Computed values

When monoclinic Pb3Pt7Se12 in Cm is calculated with DFT-HSE06, the volume per atom is 25.4 Å³/atom.
We ran DFT-r2SCAN on Rb2ZnTiO4 in Cc and found that its volume per atom is 17.2 Å³/atom.
When tetragonal Tm4IrHg3 in P4/mmm is calculated with DFT-r2SCAN, the volume per atom is 22.7 Å³/atom.
We ran DFT-r2SCAN on monoclinic Li2US3 in C2/m and found that its volume per atom is 20.1 Å³/atom.
When Li4CeGe2 in R-3m is calculated with r²SCAN+rVV10, the volume per atom is 18.3 Å³/atom.
As measured, PbBi6O4(PO4)4 (P-1) has a volume of 13.91 Å³/atom (293 K, diffraction). When PbBi6O4(PO4)4 in P-1 is calculated with r²SCAN+rVV10, the volume per atom is 13.5 Å³/atom.
When trigonal PoTe in P-3m1 is calculated with DFT-r2SCAN, the volume per atom is 35.8 Å³/atom.
We ran DFT-r2SCAN on trigonal Ba3Ga3SbSi2O14 in P321 and found that its volume per atom is 14.2 Å³/atom.
When tetragonal MnAl2 in I4/mmm (spin-unpolarized) is calculated with DFT-r2SCAN, the volume per atom is 12.9 Å³/atom.
Experiment gives PbI2 (R-3m) a volume of 41.84 Å³/atom (diffraction). We ran r²SCAN+rVV10 on PbI2 in Pmma and found that its volume per atom is 43.6 Å³/atom.
We ran DFT-r2SCAN on Li3ZrN2 in R-3m and found that its volume per atom is 11.2 Å³/atom.
When monoclinic PbSn3Se2S2 in Pm is calculated with rev-vdW-DF2, the volume per atom is 26.4 Å³/atom.
When orthorhombic K2SnO2 in P2_12_12_1 is calculated with DFT-r2SCAN, the volume per atom is 21.8 Å³/atom.
We ran r²SCAN+rVV10 on rhombohedral CaGeP2S6 in R3 and found that its volume per atom is 23.0 Å³/atom.
When AgBiCdSe3 in P3m1 is calculated with r²SCAN+rVV10, the volume per atom is 24.0 Å³/atom.
When NaRhO2 (R-3m) is measured, the volume is 10.75 Å³/atom (diffraction). We ran DFT-r2SCAN on O3-NaRhO2 and found that its volume per atom is 10.8 Å³/atom.